{"formula": "alpha-NaCoO2", "xc": "PBEsol", "remark": "doubtful", "static relative permittivity": 11.0}
{"formula": "ordered Al0.75In0.25", "sg": "I4/mmm", "xc": "PBE", "density of states N(E) averaged over approximately E_F ± 0.4 eV [states/eV per atom]": 0.438, "ΔE_mix vs. I4/mmm In and I4/mmm Al [meV/atom]": 162.5}
{"formula": "rock-salt HfN", "case": "(001)-oriented surface, 13.6 Å film", "xc": "rev-vdW-DF2", "density of states N(E) averaged over approximately E_F ± 0.2 eV [states/eV per atom]": 0.301}
{"formula": "CuPt-type GaAs0.5Sb0.5", "case": "(11-20)-oriented surface, 8.3 Å film", "xc": "LDA", "VBM depth below vacuum [eV]": 4.91}
{"formula": "Pt2O2SeS", "sg": "Pm", "xc": "LDA (VWN)", "computed energy gap [eV]": 0.27}
{"formula": "Co1 Pd1", "sg": "R-3m", "xc": "PBEsol", "unit-cell parameter a [Å]": 2.643, "lattice parameter c [Å]": 12.71, "calculated density [g/cm^3]": 10.71, "average nearest-neighbor distance [Å]": 2.610, "closest atom–atom distance [Å]": 2.610}
{"formula": "TiMoN2", "sg": "P-3m1", "case": "(10-10) surface, 9.7 Å film", "xc": "PET-OMat-S (machine-learned potential)", "surface energy γ [J/m^2]": 1.51}
{"formula": "Al1 Cu1", "case": "(10-10)-oriented slab, about 7 Å thick ({211} on the underlying cubic axes)", "xc": "revPBE", "computed energy gap [eV]": 0.00}
{"formula": "MgZn2O3", "sg": "P3m1", "case": "(11-20) surface, 9.8 Å film", "xc": "HSEsol", "E_vac − E_CBM [eV]": 3.62}
{"formula": "Cd2 Hg1 S2 Se1", "sg": "P3m1", "xc": "PET-OMat-S (machine-learned potential)", "elastic stiffness constant C44 [GPa]": 13.57}
{"formula": "ordered Sn0.5Si0.5O2", "sg": "C222_1", "xc": "LDA", "remark": "doubtful: it includes the strain energy of another functional's geometry", "formation energy per atom [eV atom⁻¹]": -2.28}
{"formula": "cuprite Cu2O", "case": "(111)-oriented surface, 4.9 Å film", "xc": "revPBE", "VBM depth below vacuum [eV]": 4.98, "lab value": "ionisation energy = 5.78 eV ((111) face, 90 K, 6 eV laser photoemission)"}